1. Ba2InTaO6 (space group P4/mmm), -0.5% biaxial strain in the (110) plane: PBE calculated minimum direct energy gap 1.905 eV
2. Co2GeNi2Pb (space group P3m1), pressurized to 10 GPa: r²SCAN near-Fermi-level density of states (DOS, window half-width ≈ 0.2 eV) 0.751 states/eV per atom
3. titanium (Ti) (space group Fm-3m): PBEsol lattice parameter along the a axis 4.060 angstrom, ρ 4.751 g cm⁻³, average nearest-neighbor distance 2.871 angstrom [measured: Ti (fcc, Fm-3m): a = 4.02 Å (film, nanostructure, nanocrystalline, initial growth stage, ion-beam sputtered); Ti (α, hexagonal, P63/mmc): density = 4.5 g/cm³]
4. wurtzite BAs (space group P63mc), +2% biaxial strain in the (0001) plane, other dimensions held: GW (G0W0@PBE) calculated E_gap 1.66 eV [measured: unstrained BAs (cubic (zinc blende), F-43m): band gap = 1.82 eV (single crystal, 300 K, UV-visible absorption)]
5. GaInN2 (space group Pmn2_1): GLLB-SC conduction-band effective mass 0.09 mₑ
6. BaGaBO3F2 (space group P-62c): r²SCAN atomic volume 12.4 A^3/atom [measured: BaGaBO3F2 (P63/m): volume = 12.54 Å³/atom (diffraction)]
7. CoHf2V (space group P4/mmm): MACE-MPA-0 (machine-learned potential) atomic volume 16.8 A^3/atom
8. cubic calcium titanate (space group Pm-3m): PET-OMAD-S+D3(BJ) (machine-learned potential) (remark: without LO-TO splitting) maximum zone-center phonon frequency (no LO-TO splitting) 601 cm⁻¹
9. AlAsGaSb (space group R3m): PBE lattice parameter along the a axis 4.246 angstrom, lattice parameter c 20.76 angstrom, ρ 4.507 g cm⁻³, average nearest-neighbor distance 2.544 angstrom, shortest Sb nearest-neighbour distance 2.640 angstrom, maximum first-shell bond length around antimony 2.687 angstrom
10. tetragonal N3Nb4, +3% (001) biaxial strain: PBEsol atomic volume 12.1 A^3/atom
11. N3RuTiZr (space group P3m1): SevenNet-0 (machine-learned potential) atomic volume 10.9 A^3/atom
12. HfN4VZr2 (space group Pmm2), AFM stacking of FM (010) layers: PBE near-Fermi-level density of states (DOS, window half-width ≈ 0.4 eV) 0.406 states/eV per atom, highest spin moment of any atom 1.624 μB, relative energy vs. FM start -7.03 meV per V atom
13. Cu2InAlO4 (space group P-3m1): PBEsol atomic volume 11.8 A^3/atom
14. Hf2NbO8Ti (space group P-42m), -0.75% (001) biaxial strain: PBEsol (remark: doubtful: the run may have ended in a false, metastable or unconverged electronic or spin state) magnetic moment per atom 0.00 μB per atom
15. rock-salt boron nitride: r²SCAN+rVV10 Hill shear modulus 331.3 GPa, VRH Young's modulus 778.8 GPa, energy relative to the R3m phase 1884 meV per atom, ν_VRH 0.175 [measured: BN (cubic, F-43m): Poisson's ratio = 0.15; BN (phase not stated): Young's modulus = 85.91 GPa (ceramic, 296 K, hot-pressed, parallel orientation); BN (zincblende, F-43m): shear modulus = 410 GPa (ceramic, resonance ultrasound spectroscopy with micromechanics correction)]
16. Cd3S5Zn2 (space group R3m), -2% uniaxial deformation along [11-20]: PBE lattice parameter c 50.29 angstrom, ρ 4.444 g cm⁻³, average nearest-neighbor distance 2.446 angstrom, shortest Zn nearest-neighbour distance 2.345 angstrom, maximum first-shell bond length around zinc 2.446 angstrom, mean transverse strain ε_trans 0.631 %